DFT results

compound  symmetry  case  experimental value  method  remark  result
AsP₃  #160  neutral phosphorus monovacancy (site 3 of 3), supercell size: 64 atoms  -  optB88-vdW  -  density of states within about 0.4 eV of the Fermi level 0.157 states/eV per atom
Cu4ZnAl  C2/m  Ga substituting for Zn, 1 in 6  -  r2SCAN+rVV10  doubtful  density of states within about 0.4 eV of the Fermi level 0.252 states/eV per atom
Mg₂Cd₂S₃Te  #156  (112̄0) facet, 8.4 Å thick  -  r2SCAN  -  calculated band gap 2.2 eV
CaMgGe  #129  neutral germanium self-interstitial, supercell size: 48 atoms  -  r2SCAN  -  calculated gap between filled and empty levels 0.000 eV
molybdenum hemicarbide  #162  gold at the molybdenum position, Au doping level: 5.56%  -  r2SCAN  -  lattice constant a 5.217 Å; lattice constant c 4.791 Å; mean distance from the doped site to its 3 nearest neighbours 2.265 Å; change in volume per atom 1.072 %
PdNiF₆  #148  (112̄0) facet, 12.3 Å thick  -  r2SCAN  -  electron affinity 7.7 eV
HgPbTe2  P4/mmm  -  -  PET-OMat-S (machine-learned potential)  -  volume 33 Å³ per atom
Zr₂NbTe₆  #12  two-dimensional (2D) nanosheet, N = 2 layers  -  LDA  -  density of states within about 0.2 eV of the Fermi level 0.536 states/eV per atom
SrCa₅S₆  #12  (010) facet, 6.0 Å thick  -  r2SCAN+D3(BJ)-ATM  -  electron affinity 2.5 eV
NiAs-type cobalt monosulfide  -  -  volume = 12.66 Å³/atom (diffraction)  PET-OMAD-S (machine-learned potential)  -  volume 12 Å³ per atom
Fe₃CoNi₁₂  #123  copper at the nickel position (site 1 of 5), Cu doping level: 8.33%  -  HSE06  -  density of states within about 0.4 eV of the Fermi level 0.253 states/eV per atom; spin polarisation near the Fermi level -11.53 %; net spin moment of the cell 21.24 μB; largest spin moment on one atom 3.538 μB
GeS2  P42/nmc  Mg substituting for Ge, 1 in 8  -  mBEEF  doubtful: it includes the strain energy of another functional's geometry  substitution energy 0.2 eV
Ir₂ZnGa  #65  -  -  SevenNet-0 (machine-learned potential)  -  shear modulus (Hill average) 37.34 GPa; Young's modulus (Hill average) 106.1 GPa; elastic constant C11 250.1 GPa; elastic constant C12 225.4 GPa; elastic constant C13 200.1 GPa; elastic constant C33 263.2 GPa
Zn₂Ge₂Sb₃As  #5  -  -  PBEsol  -  transverse speed of sound in a polycrystal 2.297 km/s; elastic Debye temperature 255.1 K
TaTi₃C₄  #221  neutral carbon self-interstitial, 32-atom supercell, elemental reference states  -  rMS-RPBEl  doubtful: it includes the strain energy of another functional's geometry  formation energy 4.2 eV
AgSbSeS₂  #8  -  -  PBEsol  -  volume 25 Å³ per atom
Ba₅In₄S₇Te₄  #44  thallium at the indium position (next to 2 S), 1 in every 8 substituted  undoped Ba5In4S7Te4 (Imm2): band gap = 2.13 eV (optical absorption edge)  r2SCAN  -  calculated widest gap near the Fermi level 1.319 eV; calculated gap between filled and empty levels 1.319 eV
Ba4Ag2N  -  (010) film, about 12 Å thick (on the ordered crystal's own axes), with Ca for the outermost Ba  -  PBEsol  -  mean distance to the nearest neighbour 2.633 Å; height between the outermost atoms 10.50 Å; distance from a replaced site to the nearest atom of the rest of the film 2.165 Å
Y4AlCl5  C2/m  -  -  r2SCAN+D3(BJ)-ATM  -  formation energy -1.8 eV per atom
Ga₈P₅As₃  #1  sulfur at the arsenic position (site 3 of 3), 1 in every 6 substituted  -  r2SCAN+D3(BJ)-ATM  doubtful  substitution energy 0.5 eV
HfPtS2Se2  P3m1  -  -  r2SCAN0  -  calculated widest gap near the Fermi level 1.795 eV; calculated gap between filled and empty levels 1.795 eV
PdPtCu₂  #123  -  -  HSE12s  doubtful: the average over energy may be far from the value at the Fermi level itself, and can even change the other way  density of states within about 0.4 eV of the Fermi level 0.512 states/eV per atom
HgZn₂S₂Se  #160  (112̄0) facet, 9.8 Å thick  -  LDA  -  electron affinity 4.6 eV
Ba₃NiO₄  #167  arsenic at the oxygen position (next to 1 Ni), 1 in every 16 substituted  -  HSE06  -  calculated widest gap near the Fermi level 1.337 eV; calculated gap between filled and empty levels 1.337 eV; net spin moment of the cell 7 μB; largest spin moment on one atom 1.539 μB